Simulation summary

Ga2AlP3 [#119], biaxial ε_∥ = -0.75%, (001) plane by GGA-PBEsol -> unit-cell parameter a 3.825 angstrom, unit-cell parameter c 16.45 angstrom, density 3.579 g/cm^3, mean nearest-neighbor separation 2.352 angstrom, minimum first-shell coordination distance d_min of Ga 2.350 angstrom, longest Ga–neighbour distance in the first coordination sphere 2.352 angstrom
BiSbSeTe2, nanosheet by GGA-PBEsol -> unit-cell parameter a 4.210 angstrom, mean nearest-neighbor separation 2.996 angstrom, thickness t measured between outermost atomic centres 7.116 angstrom, minimum first-shell coordination distance d_min of Te 2.973 angstrom, longest Te–neighbour distance in the first coordination sphere 3.020 angstrom
NiFe [R-3m] by GGA-PBEsol -> unit-cell parameter a 2.481 angstrom, unit-cell parameter c 12.24 angstrom, density 8.748 g/cm^3, mean nearest-neighbor separation 2.481 angstrom [observed: NiFe (tetrataenite, P4/mmm): density = 8.28 g/cm³]
nickel monoboride [#63], under uniaxial strain of +0.75% in the [001] direction by GGA-PBEsol -> unit-cell parameter a 2.878 angstrom, b 7.300 angstrom, unit-cell parameter c 2.992 angstrom, density 7.344 g/cm^3, mean nearest-neighbor separation 1.939 angstrom, minimum first-shell coordination distance d_min of B 1.795 angstrom [observed: NiB (Cmcm): a = 2.925, b = 7.396, c = 2.966 Å (diffraction, on the paper's own axes); unstrained NiB (CrB type, Cmcm): density = 7.13 g/cm³]
Al3P2As [#156] by GGA-PBEsol -> unit-cell parameter a 3.917 angstrom, unit-cell parameter c 9.595 angstrom, density 2.836 g/cm^3, mean nearest-neighbor separation 2.382 angstrom, minimum first-shell coordination distance d_min of Al 2.369 angstrom, longest Al–neighbour distance in the first coordination sphere 2.454 angstrom
ordered Hg0.5Cd0.5Se [#156], pressure: 1 GPa by GGA-PBE -> unit-cell parameter a 4.373 angstrom, unit-cell parameter c 7.143 angstrom, density 6.610 g/cm^3, mean nearest-neighbor separation 2.672 angstrom
TiNb2TaC4 [P2/m] by r²SCAN -> unit-cell parameter a 5.438 angstrom, b 3.141 angstrom, unit-cell parameter c 5.450 angstrom, density 8.755 g/cm^3, mean nearest-neighbor separation 2.212 angstrom, lattice angle β of the conventional cell 109.5 degrees
Hf4CoP [#124] by GGA-PBE -> unit-cell parameter a 6.347 angstrom, unit-cell parameter c 5.344 angstrom